Computed values

Compound & Symmetry & Case & expt. & Functional & Remark & Mean atomic volume [Å^3/atom] \\
\hline
YbTe & Fm-3m & - & volume 32.25 Å³/atom (diffraction) & GGA-PBE & doubtful & 32 \\
TaNi3Cu3Ga & Pmmm & at 8 GPa & - & GGA-PBEsol & - & 12 \\
HoMn3Sn2 & P-62m & - & - & GGA-PBE & - & 19 \\
MoTiHfN$_3$ & P3m1 & - & - & GGA-PBE & - & 11 \\
CdS & R3m & - & CdS (F-43m): volume 24.81 Å³/atom (diffraction) & PET-OMat-S (machine-learned potential) & - & 26 \\
ordered Cd$_{0.25}$Zn$_{0.75}$Se & P3m1 & - & - & GGA-PBE & - & 25 \\
BiLi$_5$O & F$\bar{4}$3m & - & - & GGA-PBEsol & - & 17 \\
AgMn & Pm$\bar{3}$m & - & - & GGA-PBE & not the ground state & 17 \\
ordered AlAs$_{0.75}$P$_{0.25}$ & P$\bar{4}$3m & - & - & GFN1-xTB (tight binding) & - & 22 \\
wurtzite InN & P63mc & -1.2% biaxial strain in the (11-20) plane & unstrained InN (P63mc): volume 15.39 Å³/atom (diffraction) & GGA-PBEsol & - & 15 \\
TaGaSe$_4$ & Cmmm & - & - & PET-OMat-S (machine-learned potential) & - & 25 \\
PbS$_2$O$_5$ & P2$_1$/c & +2% isotropic strain within the (001) plane & - & GGA-PBEsol & - & 15 \\